Calculated properties

Within r2SCAN+rVV10, Ca4 N2 S1 (space group I4₁/amd) is found to have a net magnetic moment μ of 0.00 Bohr magnetons per atom.
Within DFT-r2SCAN, the (2-1-16) surface of LuGa(BO3)2 (space group R-3) is found to have an E_surf of 1.08 J/m2.
Within r2SCAN+rVV10, the (113̄) Sc2 Si4 Ti3 surface (space group P2₁/c) is found to have an E_surf of 2.18 J/m2.
As1 B1 O3 Sr3 (space group P6₃/mmc) was studied in DFT-r2SCAN, where its cell volume per atom equals 19.6 A^3/atom.
Within DFT-r2SCAN, B1 Sb1 (space group F4̄3m) is found to have a ΔHf of 0.30 eV/atom.
the (0001) Bi2 Sb1 Se3 surface (space group P3̄m1) was studied in r2SCAN+D4, where its workfunction equals 4.88 eV.
Within DFT-HSE06, defect chalcopyrite ZnIn₂Se₄ is found to have a computed bandgap energy of 1.94 eV. Experiment gives ZnIn2Se4 (I-4) a band gap of 1.82 eV (defect chalcopyrite, photoelectric).
Within DFT-r2SCAN, the (100) Pb3 Th1 surface (space group Pm3̄m) is found to have an E_surf of 0.58 J/m2.
Within r2SCAN+rVV10, the (101̄) Ag2 S1 Te2 surface (space group C2/m) (remark: perhaps lowered by a distortion) is found to have an E_surf of 0.32 J/m2.
Ge1 La1 Ti1 (space group P4/nmm) was studied in DFT-r2SCAN, where its crystal density equals 6.02 g cm⁻³, its ΔE vs. competing phases equals 6 meV atom⁻¹, its cohesive energy equals 4.89 eV/atom and its DOS at the Fermi level equals 0.51 per eV per atom.
Within DFT-r2SCAN, Ba2Fe6O11 (space group Pnnm) is found to have a cell volume per atom of 13.9 A^3/atom. When it is measured, the volume is 13.97 Å³/atom (diffraction).
Within the study of a defect in HSE06 (with r2SCAN+rVV10's lattice and size correction), interstitial H in N18 W1 (space group P3̄) is found to have a depth of the defect donor level from the conduction band edge (HSE06 hybrid functional) of 0.92 eV, an EA − E_VBM of the defect (HSE06) of 2.76 eV, a depth of the deepest CTL from the closest band edge (HSE06 hybrid functional) of 0.92 eV and a HSE06 formation energy of H_i⁺ at the VBM (H₂ gas reference) of -1.20 eV.
Within r2SCANh, Bi24 Ga7 O48 Tl1 (space group Cm) is found to have a computed bandgap energy of 3.13 eV.
Within r2SCAN+rVV10, the (213) As1 Nb5 Si2 surface (space group I4/mcm) is found to have an E_surf of 2.37 J/m2.
Within DFT-HSE06, Ag2 Hg1 Sn1 Te4 (space group I4̄) is found to have a computed bandgap energy of 0.50 eV.
Within r2SCAN+rVV10, Sr2CdBi2 (space group Cmc21) is found to have a net magnetic moment μ of 0.00 Bohr magnetons per atom.
Within r2SCANh, Mg2 N3 Ta1 (space group Cmc2₁) is found to have a net magnetic moment μ of 0.00 Bohr magnetons per atom.
Within DFT-r2SCAN, MnZn15Ge16P32 (space group I-4) (remark: the magnetic order is undecided) is found to have a net magnetic moment μ of 0.08 Bohr magnetons per atom.
Within r2SCAN+rVV10, the (010) Sb1 Sc5 Se4 surface (space group Immm) is found to have a workfunction of 3.06 eV.
Within the study of a defect (r2SCAN+rVV10, along one configuration coordinate), a Na-for-Hg substitution in Hg1 Mg2 Se3 (space group Cc) is found to have a full width at half maximum of the defect emission at 300 K of 0.41 eV and a defect Huang-Rhys factor S of 23.0.
Hg4 Se5 Tl1 (space group R3m) was studied in DFT-r2SCAN, where its crystal density equals 7.55 g cm⁻³, its ΔE vs. competing phases equals 60 meV atom⁻¹, its cohesive energy equals 1.88 eV/atom and its DOS at the Fermi level equals 0.33 per eV per atom.
B4 Fe1 Y1 (space group Pbam) was studied in DFT-r2SCAN, where its weighted surface energy of the Wulff shape equals 2.268 J/m2, its relative area of the most exposed facet family in the Wulff construction equals 38 %, its flatness of the equilibrium crystal shape equals 1.08, its elongation of the equilibrium crystal habit equals 1.02, its sphericity (Wulff construction) equals 0.92 and its formation energy E_f of 5 nm NPs equals -0.409 eV/atom.
Within r2SCANh, ordered Sn₀.₅Ge₀.₅Te (space group Pm) is found to have a cell volume per atom of 31.0 A^3/atom.
Sr2AuBi (space group Fm-3m) was studied in DFT-HSE06, where its computed direct band gap equals 0.65 eV and its bandgap calculated with spin–orbit coupling (SOC) equals 0.39 eV.